crystal	space group	system	method	remark	result	expt.
γ-gallium selenide	-	sheared by +3% between the [11-20] and [1-100] axes	HISS	-	calculated electronic band gap 2.15 eV	unstrained GaSe (R3m): band gap = 2.1 eV (Photoluminescence)
ScBi2O4Br	P4/mmm	-	PET-MAD-S 1.6 (machine-learned potential)	-	wavenumber of the lowest-lying optical phonon at the Brillouin zone centre (negative if imaginary) 47.92 1/cm	-
MgPt2In	Cmcm	-	mBEEF	-	average DOS within approximately ±0.2 eV of the Fermi level 0.248 states/eV per atom	-
TaZnAl2	I-4m2	-	optB86b-vdW	-	wavenumber of the lowest-lying optical phonon at the Brillouin zone centre (negative if imaginary) 130.1 1/cm	-
fluorite-type cobalt disilicide	Fm-3m	-1% [111] uniaxial strain	rVV10	-	average DOS within approximately ±0.2 eV of the Fermi level 0.361 states/eV per atom; mean magnitude of the group velocity on the Fermi surface 7.204 10⁵ m/s; elastic strain energy 1.052 meV per atom; stress along the uniaxial loading direction (positive for tension) -2.469 GPa	-
Ta2AsP3	P1	-	LAK	doubtful: it includes the strain energy of another functional's geometry	excess enthalpy over a mechanical mixture of C2/m TaAs2 and C2/m TaP2 8.713 meV per atom	-
InGaS2	I4/mcm	-	PBEsol	-	average DOS within approximately ±0.2 eV of the Fermi level 0.072 states/eV per atom; G_Hill 25.48 GPa; Young's modulus E in the Hill approximation 62.75 GPa; elastic tensor component C11 72.91 GPa; elastic tensor component C12 24.20 GPa; elastic tensor component C13 12.03 GPa	-
AlB4N4P	R3m	-	PBEsol	-	mean atomic volume 7.9 A^3/atom	-
Cs2TlInCl4	P2/m	-	HSE06	-	⟨dNN⟩ (Cl site, 6-fold coordination) 3.384 Å	-
Ta5W4	P-3m1	-	PBEsol	-	bulk modulus K 253 GPa	-
Pt2B3	P63/mmc	-	PBEsol	-	E_form 0.10 eV per atom	-
Ba2TlSbO6	I4/m	P = 12 GPa	r2SCAN	-	wavenumber of the lowest-lying optical phonon at the Brillouin zone centre (negative if imaginary) 62.64 1/cm	-
Hf2TaSe4Te2	P3m1	+0.5% [1-100] uniaxial strain	HSEsol+SOC	-	average DOS within approximately ±0.2 eV of the Fermi level 0.306 states/eV per atom	-
GaB2P3	P3m1	-	SCAN	-	calculated minimum direct band gap 1.489 eV	-
MoFe2GaN	P4/mmm	-	r²SCAN+rVV10	-	average DOS within approximately ±0.2 eV of the Fermi level 0.448 states/eV per atom; near-EF spin polarization -83.70 %; maximum atom-resolved spin moment 2.326 Bohr magnetons	-
Pd3B2	R-3c	-	r2SCAN	-	E_form -0.15 eV per atom	-